First-principles data

1. WS2 (P63/mmc), sheet, 1 layer: HSE03 CBM depth below vacuum 3.71 eV; vs experiment: WS2 (R3m): electron affinity = 3.62 eV (film, 1 layer, inverse photoemission with UPS)
2. V2Cl3Br3, S substituting for Cl in a sheet, 16.7% S: GGA-PBE (remark: doubtful: the cells may differ in a second way, such as a distortion that only some of them made, so their differences needn't come from the stated change) CBM depth below vacuum 5.89 eV
3. Bi₆Sb₂Se₇S₅, freestanding sheet: GGA-PBE (remark: doubtful) CBM depth below vacuum 5.06 eV
4. α-gallium(III) oxide (R3̄c), (0001)-oriented surface, 6.7 Å thick film: HSE06@PBE CBM depth below vacuum 3.47 eV; vs experiment: Ga2O3 (C2/m): electron affinity = 4 eV
5. ordered Sc₀.₅Al₀.₅N (P4/mmm), (110)-oriented surface, 8.7 Å thick film: LDA CBM depth below vacuum 2.58 eV
6. ordered In₀.₅Ga₀.₅As, film, in (100) orientation,, film thickness ca. 12 Å, Miller–Bravais indices {11-20} in the underlying hexagonal lattice: PBEsol+D3(BJ) CBM depth below vacuum 4.11 eV
7. HfZrSn2S8 (Pm), sheet, 1 layer: r²SCAN+D3(BJ) CBM depth below vacuum 5.26 eV
8. CuPt-ordered In₀.₅Ga₀.₅Sb, (112̄0)-oriented surface, 4.5 Å thick film: GGA-PBEsol CBM depth below vacuum 3.85 eV
9. As3Sb3Se4Te5, sheet: GGA-PBE (remark: doubtful) CBM depth below vacuum 4.14 eV
10. Sc₂SeTe₂, freestanding sheet: GGA-PBEsol (remark: doubtful) CBM depth below vacuum 4.78 eV
11. B3 zinc(II) oxide, (110)-oriented surface, 9.7 Å thick film: HSE06@PBE CBM depth below vacuum 4.72 eV; vs experiment: ZnO (P63mc): electron affinity = 4.35 eV (approximate)
12. corundum-type indium(III) sulfide, (0001)-oriented surface, 11.9 Å thick film: HSE06@PBE CBM depth below vacuum 5.68 eV
13. wurtzite indium(III) phosphide (P6₃mc), (101̄0)-oriented surface, 14.6 Å thick film: HSE06@PBE CBM depth below vacuum 4.09 eV; vs experiment: InP (F-43m): electron affinity = 4.35 eV
14. PtTiSi (F4̄3m), (110)-oriented surface, 10.4 Å thick film: revPBE CBM depth below vacuum 3.90 eV
15. SnCdCu₂O₄ (C2/m), (010)-oriented surface, 6.5 Å thick film: GGA-PBEsol CBM depth below vacuum 4.67 eV
16. zinc-blende titanium monocarbide, (110)-oriented surface, 14.9 Å thick film: GGA-PBEsol CBM depth below vacuum 3.41 eV
17. zinc-blende gallium(III) nitride (F4̄3m), (110)-oriented surface, 6.4 Å thick film: GGA-PBEsol CBM depth below vacuum 4.22 eV; vs experiment: GaN (P63mc): electron affinity = 4.11 eV (n-type)
18. Li₂GeO₃ (lithium metagermanate) (Cmc2₁), (100)-oriented surface, 9.6 Å thick film: RPBE CBM depth below vacuum 2.14 eV
19. CdTeMoO₆ (P4̄2₁m), freestanding sheet, thickness 1 layer: r²SCAN+D3(BJ) CBM depth below vacuum 4.74 eV
20. 4H-SiC (P63mc), (10-10) surface, 8.0 Å film, hydrogen-capped: r²SCAN CBM depth below vacuum 2.07 eV
21. Sn2Pt2S3Se5 (Pm), sheet, 2 layers: rVV10 (remark: doubtful) CBM depth below vacuum 4.93 eV
22. monoclinic zirconium dioxide, (001)-oriented surface, 7.8 Å thick film: LDA CBM depth below vacuum 3.71 eV; vs experiment: ZrO2 (phase not stated): electron affinity = 2.07 eV
23. hexagonal diamond silicon (P6₃/mmc), (0001)-oriented surface, H-passivated thin film, t = 15.9 Å: WC CBM depth below vacuum 3.91 eV
24. Sn2BiSb3Te8 (Pm), sheet, 2 layers: rev-vdW-DF2 CBM depth below vacuum 4.55 eV
25. tetragonal germania, (101)-oriented surface, 4.8 Å thick film: HSE06@PBE CBM depth below vacuum 4.21 eV
26. SiO₂ (silicon dioxide) (Pna2₁), (010)-oriented surface, 10.6 Å thick film: GGA-PBE CBM depth below vacuum 4.27 eV; vs experiment: SiO2 (amorphous): electron affinity = 0.9 eV (300 K, approximate)
27. β-AlGaO₃, (110)-oriented surface, 11.6 Å thick film: LDA CBM depth below vacuum 4.31 eV
28. Al2PSb (R3m), (11-20) surface, 4.1 Å film: LAK CBM depth below vacuum 3.50 eV
29. CdI2-type MgI2 (P-3m1), sheet, 2 layers: HSE06@PBE CBM depth below vacuum 2.41 eV
30. GaAl₂NP₂ (P3m1), (112̄0)-oriented surface, 3.6 Å thick film: PBE+D4 CBM depth below vacuum 3.79 eV
31. GeCrTe3, V substituting for Cr in a sheet, 25% V: HSE CBM depth below vacuum 4.33 eV
32. ordered Sn₀.₂₅Si₀.₇₅ (R3m), (112̄0)-oriented surface, H-passivated thin film, t = 8.1 Å: HSE06@PBE CBM depth below vacuum 3.24 eV